When hexagonal Pd2Ge in P-62m, no. 189 is calculated with DFT (PBEsol), the volume is 14.7 Å³ per atom. We ran SCAN on W2VTa in Fm-3m, no. 225 (remark: doubtful: it includes the strain energy of another functional's geometry) and found that its formation enthalpy is -0.05 eV/atom. When BaAsTe2F in C2/m, no. 12 (on the lattice of BaSbTe2F) is calculated with LAK, the theoretical Eg (direct) is 0.323 eV. We ran DFT (PBEsol) on Ir5Ti in F-43m, no. 216 (on the lattice of TiCo5) and found that its theoretical Eg is 0.00 eV. When Ir6Y2B in Fm-3m, no. 225 (-2% biaxial strain in the (001) plane) is calculated with r2SCAN meta-GGA, the mass per unit volume is 16.52 g/cm^3, the mean nearest-neighbor separation is 2.268 Å, the minimum distance from B to its nearest neighbors is 2.087 Å, the distance from B to its farthest first-shell neighbor is 2.143 Å and the out-of-plane strain ε⊥ for the (001) orientation is 1.750 %. When AlCuPt in Imma, no. 74 is calculated with r2SCAN meta-GGA, the lattice constant a is 4.707 Å, the b-axis length is 5.203 Å, the unit-cell parameter c is 6.562 Å, the mass per unit volume is 11.81 g/cm^3 and the mean nearest-neighbor separation is 2.491 Å. We ran r2SCAN meta-GGA on SnCd3S2Se2 in Pmm2, no. 25 (on the lattice of Pb3SnS2Se2) and found that its mean nearest-neighbor separation is 2.683 Å and its ⟨dNN⟩ (Cd site, 6-fold coordination) is 3.050 Å. When unstrained WSe2 (P63/mmc) is measured, the smallest direct gap is 1.62 eV (spectroscopic ellipsometry). When 2H-WSe2 in P63/mmc (+1.12% shear strain between [11-20] and [1-100]) is calculated with r2SCAN meta-GGA, the theoretical Eg (direct) is 1.593 eV. We ran HSE06 hybrid DFT on OsAc2NaSe6 in Fm-3m, no. 225 (remark: doubtful: it includes the strain energy of another functional's geometry) and found that its formation enthalpy is -0.97 eV/atom. We ran DFT-LDA on Zn3Mg4O7 in R-3m, no. 166 (at 8 GPa) and found that its electron band mass is 0.33 m_e. We ran MS-B86bl on PbTi3O in Pm-3m, no. 221 (remark: doubtful) and found that its volume is 15.5 Å³ per atom. When Zn6IrSrBa in P3m1, no. 156 is calculated with r2SCAN meta-GGA, the B0 is 37 GPa. When zeta-Ti4N3 is calculated with PET-MAD-S 1.6 (machine-learned potential), the elastic stiffness constant C44 is 99.25 GPa, the Poisson's ratio (Voigt–Reuss–Hill average) is 0.263, the speed of sound (longitudinal, polycrystalline) is 8.416 km/s, the polycrystalline transverse sound velocity is 4.770 km/s and the θD from elastic constants is 715.7 K. When Sn4Fe in P4/mcc, no. 124 is calculated with HSE06 hybrid DFT, the elastic stiffness constant C33 is 152.3 GPa, the elastic stiffness constant C44 is 36.59 GPa, the Poisson's ratio (Voigt–Reuss–Hill average) is 0.189, the speed of sound (longitudinal, polycrystalline) is 4.181 km/s, the polycrystalline transverse sound velocity is 2.590 km/s and the θD from elastic constants is 302.3 K. We ran DFT-LDA on AlCuNb in Imma, no. 74 and found that its DOS within ~0.2 eV of EF is 0.530 states/eV per atom. When CsKPH5 in Cm is calculated with SCAN (remark: doubtful), the electron band mass is 0.81 m_e. When InBiTa2O8 in I-4 (on the lattice of InBiV2O8) is calculated with DFT (PBEsol), the electron band mass is 0.86 m_e. When Sc2IrNi2Pt in P-1 is calculated with HSE06 hybrid DFT, the theoretical Eg is 0.00 eV. We ran r2SCAN meta-GGA on MnFe6Ni7 in P4/mmm and found that its net spin moment is 1.76 μB per atom. When Li3PuO4 in I4/mmm is calculated with SevenNet-0 (machine-learned potential), the B0 is 100 GPa. We ran HSE06+D3 on LaFBr2 in R3m, no. 160 and found that its mass per unit volume is 4.813 g/cm^3, its mean nearest-neighbor separation is 2.773 Å, its lattice constant a is 4.206 Å, its unit-cell parameter c is 21.46 Å and its ⟨dNN⟩ (Br site, 6-fold coordination) is 3.118 Å. We ran HSE06 hybrid DFT on Th3P4-type La3Te4 (+2% uniaxial strain along [110]) and found that its theoretical Eg is 0.00 eV. We ran PET-OMat-S+D3(BJ) (machine-learned potential) on BiSbSeTe2 in R3m, no. 160 and found that its wavenumber of the lowest-lying optical phonon at the Brillouin zone centre (negative if imaginary) is 19.19 1/cm. We ran OFR2 on BaSrPbRuO6 in F-43m (remark: not the ground state) and found that its DOS within ~0.2 eV of EF is 0.171 states/eV per atom, its spin polarization near the Fermi level is -34.11 % and its maximum local spin moment is 2.039 Bohr magnetons.